AlGa₂As₃ (P4̄m2), +4.5% biaxial strain in the (110) plane, other dimensions held; DFT-PBEsol (remark: doubtful: the gap is so narrow that the bands may be crossed or inverted); calculated minimum direct band gap 0.055 eV
monoclinic HfO₂, +2% biaxial strain in the (001) plane, other dimensions held; DFT-PBEsol; calculated minimum direct band gap 3.929 eV; vs experiment: unstrained HfO2 (monoclinic, P21/c): smallest direct gap = 5.61 eV (powder, 300 K, diffuse reflectance)
InScYN₃ (Imm2); PBEsol0; calculated minimum direct band gap 3.379 eV
Al₃PAs₂ (P3m1), at 2 GPa; DFT-PBEsol; calculated minimum direct band gap 2.229 eV
Ca2SnTeO6 (C2/m), +1.5% biaxial strain in the (001) plane; DFT-PBE; calculated minimum direct band gap 1.841 eV
ZnSn₇O₈ (Pmm2); DFT (r2SCAN); calculated minimum direct band gap 1.577 eV
Zn2As2O7 (C2/m), at 3 GPa; GLLB-SC; calculated minimum direct band gap 4.150 eV
Ti₂CaBaO₆ (P4/mmm), +3% biaxial strain in the (001) plane; DFT-PBEsol; calculated minimum direct band gap 1.976 eV